First-principles data

## Si3CGe2 (space group Cm), +1% biaxial strain in the (010) plane
PET-OMat-S (machine-learned potential) results
energy relative to the unstrained cell: 2.202 meV/atom
mean in-plane stress, positive in tension: 1.996 GPa

## tetragonal MnS (space group I4̄m2, no. 119), -2.25% equibiaxial strain in (001)
DFT (PBEsol) results
largest spin moment on one atom: 3.858 μB
measured: unstrained MnS (Fm-3m): ordered moment = 4.54 μB (powder, for Mn, 4.2 K, neutron diffraction)

## tetragonal BaHfFe₂Si₂ (space group P4mm, no. 99), -0.8% equibiaxial strain in (100)
SevenNet-0 (machine-learned potential) results
volume: 20 Å³ per atom

## Bi3Pb (space group Cm)
PET-OMat-S (machine-learned potential) results
volume: 36 Å³ per atom

## monoclinic Ag₂NiGeO₄ (space group Pc, no. 7)
PBE+U results
largest spin moment on one atom: 1.790 μB

## rhombohedral La₂GeBr₂ (space group R3̄m, no. 166), constrained to the La₂GeI₂ lattice
HSE06 hybrid DFT results
calculated band gap: 0.7 eV

## monoclinic Cu₃In₅ (space group Pm, no. 6), (001) plane strained biaxially by -1.5%, remaining dimensions unchanged
DFT (PBEsol) results
density of states within about 0.2 eV of the Fermi level: 0.338 states/eV per atom
energy relative to the unstrained cell: 4.770 meV/atom
mean in-plane stress, positive in tension: -2.458 GPa

## ZrAlN2 (space group P-3m1)
SCAN results
density of states within about 0.2 eV of the Fermi level: 0.241 states/eV per atom

## orthorhombic TaWNb₂P₄ (space group Amm2, no. 38), constrained to the TaWMo₂P₄ lattice
r2SCAN meta-GGA results
mean distance to the nearest neighbour: 2.458 Å
mean distance from the Nb site to its 6 nearest neighbours: 2.482 Å

## Ta2Nb2C2TeS (space group Pmm2), +3% uniaxial strain along [010]
PET-MAD-S 1.6 (machine-learned potential) results
volume: 15 Å³ per atom

## WS2, sheet, +1% biaxial strain in its plane
DFT (PBEsol) results
lowest optical phonon at the zone centre (negative if imaginary): 293.9 cm⁻¹

## orthorhombic ordered Ge₀.₂₅Si₀.₇₅C (space group Pmm2, no. 25)
rev-vdW-DF2 results
volume: 14 Å³ per atom

## rhombohedral Na₃H₆TaO₇ (space group R3, no. 146), +2.4% equibiaxial strain in (0001)
HSE06 hybrid DFT results
calculated smallest direct gap: 6.082 eV

## monoclinic Rb₆ClBr₅ (space group C2/m, no. 12)
DFT-LDA results
calculated band gap: 3.8 eV

## hexagonal Hf₃Si₃N₈ (space group P6̄, no. 174)
PET-MAD-S 1.6+D3(BJ) (machine-learned potential) results
volume: 13 Å³ per atom

## monoclinic MnFeGe₂ (space group P2₁, no. 4), under uniaxial strain of +1.6% in the [100] direction
PET-OMat-S (machine-learned potential) results
volume: 13 Å³ per atom

## trigonal ordered Hf₀.₇₅Zr₀.₂₅SSe (space group P3m1, no. 156), +2.4% equibiaxial strain in (0001)
PBE+D3(BJ) results
hole mass (harmonic mean over directions): 0.588 m_e
energy relative to the unstrained cell: 11.73 meV/atom
mean in-plane stress, positive in tension: 3.352 GPa

## Na2LuAgI6 (space group Fm-3m)
DFT (PBE) results
calculated smallest direct gap: 2.143 eV

## monoclinic Hf₂Zr₃MoN₆ (space group Cm, no. 8)
PET-OMat-S (machine-learned potential) results
remark: without LO-TO splitting
top optical phonon: 633 cm⁻¹

## RuCoSi4 (space group R-3m), at 12 GPa
DFT (PBE) results
density of states within about 0.2 eV of the Fermi level: 0.317 states/eV per atom

## orthorhombic SnSi₂O₆ (space group C222, no. 21)
DFT-LDA results
energy of formation: -2.6 eV per atom

## orthorhombic Ag₃Sn, (010) plane strained biaxially by +2.4%, remaining dimensions unchanged
PBE+SOC results
density of states within about 0.2 eV of the Fermi level: 0.292 states/eV per atom

## cubic Ru₂FeSi (space group Fm3̄m, no. 225)
SevenNet-l3i5 (machine-learned potential) results
energy of formation: -0.4 eV per atom

## monoclinic ordered Sn₀.₂₅Ge₀.₇₅S₀.₂₅Se₀.₇₅ (space group Pm, no. 6)
GLLB-SC results
mean electron mass: 0.40 electron masses

## Ga2AlAs3 (space group P3m1)
MACE-MPA-0 (machine-learned potential) results
elastic constant C44: 29.30 GPa

## tetragonal K₂ClF (space group P4/mmm, no. 123)
DFT (PBE) results
energy of formation: -2.3 eV per atom

## NaCl-type SrSe, under uniaxial strain of -2.4% in the [001] direction
DFT (PBEsol) results
density: 4.739 g/cm³
mean distance to the nearest neighbour: 3.023 Å
shortest distance from Sr to its first shell of neighbours: 3.023 Å
longest distance from Sr to its first shell of neighbours: 3.107 Å
mean transverse strain: 0.299 %
measured: unstrained SrSe (Fm-3m): density = 4.54 g/cm³

## cubic Ni (space group Fm3̄m, no. 225)
DFT (PBEsol) results
density: 9.393 g/cm³
mean distance to the nearest neighbour: 2.448 Å
lattice constant a: 3.462 Å
mean distance from the Ni site to its 12 nearest neighbours: 2.448 Å
measured: density = 8.9 g/cm³ (fcc, 298 K), a = 3.524 Å (fcc)

## orthorhombic CoRuGeSi (space group Pmn2₁, no. 31)
r2SCAN meta-GGA results
net moment: 0.2 μB per atom

## cubic SrSnO₃ (space group Pm3̄m, no. 221), under 7.5 GPa
WC results
mean electron mass: 0.20 electron masses

## tetragonal Pt₅InPb (space group P4/mmm, no. 123)
DFT (PBEsol) results
volume: 18 Å³ per atom

## AlTaO4 (space group C2/m), -3.6% biaxial strain in the (001) plane, other dimensions held
DFT (PBEsol) results
mean distance to the nearest neighbour: 1.818 Å
shortest distance from O to its first shell of neighbours: 1.774 Å
longest distance from O to its first shell of neighbours: 2.140 Å